Computed values

1. NbP [P-6m2, No. 187]: PW91 (remark: doubtful: it includes the strain energy of another functional's geometry) energy relative to the I41md structure 6.23 meV/atom
2. wurtzite InN [P63mc, No. 186]: HSE06 theoretical band gap 0.72 eV; vs experiment: band gap = 0.7 eV (300 K, direct)
3. Si2CGe [Pm, No. 6]: PBEsol lattice constant a 5.854 Å, lattice constant b 3.581 Å, lattice constant c 6.033 Å, density 3.698 g/cm³, mean distance to the nearest neighbour 2.039 Å, β of the conventional cell 90.60 °
4. GaScY2N4 [R3m, No. 160]: PET-OMat-S+D3(BJ) (machine-learned potential) shear modulus (Hill average) 74.20 GPa, Young's modulus (Hill average) 195.4 GPa, elastic constant C11 312.4 GPa, elastic constant C12 135.0 GPa, elastic constant C13 90.94 GPa, elastic constant C33 338.7 GPa
5. L12 FePd3: r²SCAN elastic constant C44 95.93 GPa, largest spin moment on one atom 3.474 μB, Poisson's ratio (Hill average) 0.334, longitudinal speed of sound in a polycrystal 5.112 km/s, transverse speed of sound in a polycrystal 2.552 km/s, elastic Debye temperature 349.5 K; vs experiment: C44 = 90 GPa (L12 ordered (Cu3Au type), 80 K), ordered moment = 2.7 μB (Cu3Au type, for Fe)
6. HfCrSb2 [P-3m1]: PBEsol (remark: not the ground state) density of states within about 0.2 eV of the Fermi level 0.629 states/eV per atom, mean Fermi velocity 3.444 10⁵ m/s, spin polarisation near the Fermi level 26.52 %, largest spin moment on one atom 2.731 μB
7. vacancy-ordered double perovskite SnRb2Br6 [Fm-3m, No. 225], (110) biaxial strain, ε = -1.5%: LDA energy relative to the unstrained cell 2.057 meV/atom, mean in-plane stress, positive in tension -0.748 GPa
8. Sb4S3SeTe2, 2D sheet, in-plane uniaxial ε = -1.2%, ⊥ shortest lattice translation: PET-MAD-S 1.6+D3(BJ) (machine-learned potential) energy relative to the unstrained cell 0.448 meV/atom, uniaxial stress, positive in tension -0.379 N/m
9. HfZr3S8 [C222]: r²SCAN mean electron mass 0.25 m_e
10. PdNa2Br3Cl [Amm2, No. 38]: PBEsol volume 26.4 Å³/atom
11. Ga2AlIn3As6 [P31m, No. 157]: r²SCAN energy of formation -0.41 eV/atom
12. SnSiGe [Cm]: PBE lowest optical phonon at the zone centre (negative if imaginary) 59.76 cm⁻¹